Calculated properties

compound, symmetry, case, theory, remark, volume per atom [Å3/atom], expt.
Ta3W2CN4, P3m1, -, HSE06 hybrid DFT, -, 10, -
auricupride (Cu₃Au), -, -, MS2, -, 13, volume 13.08 Å³/atom (diffraction)
ZrHf₄S₉Se, P3m1, -, rev-vdW-DF2, -, 22, -
Na3VTe4, I-43m, -, r2SCAN meta-GGA, -, 31, -
ZrTa₃Ga₂ intermetallic, Fmm2, -, PET-OMAD-S (machine-learned potential), -, 17, -
Ta₂GeSeTe, P3m1, -, r2SCAN+D3(BJ), -, 22, -
S₂As₂O₉, P2₁/c, -, rVV10, -, 14, volume 14.13 Å³/atom (diffraction)
C₇H₉NO₂S, P1, at 2 GPa, PET-OMAD-S+D3(BJ) (machine-learned potential), -, 8, "C7H9NO2S (P1) at ambient pressure: volume 10.14 Å³/atom (295 K, diffraction)"
niobium pentoxide (Nb₂O₅), P1̄, -, rev-vdW-DF2, doubtful: a label or description may not fit the structure that was computed, 13, Nb2O5 (C2/c): volume 11.91 Å³/atom (diffraction)
InB₂As₃, P6₃mc, -, DFT (PBEsol), -, 18, -
mu-Co₇Mo₆, -, +2.4% uniaxial strain along [0001], SevenNet-0 (machine-learned potential), -, 13, unstrained Co7Mo6 (R-3m): volume 12.90 Å³/atom (diffraction)
GaIn₃NAs₃, R3m, -, DFT (PBEsol), -, 24, -
MnLiPO₅, P1̄, -, r2SCAN meta-GGA, -, 10, -
Ca₂PdAu₃In₂ intermetallic, P3m1, -, HSE06 hybrid DFT, -, 22, -
In₃AlSb₄ (indium aluminum antimonide), P2/m, -, DFT (PBEsol), -, 26, -
TaTiNbMo₅ intermetallic, I4mm, -, r2SCAN+SOC, -, 16, -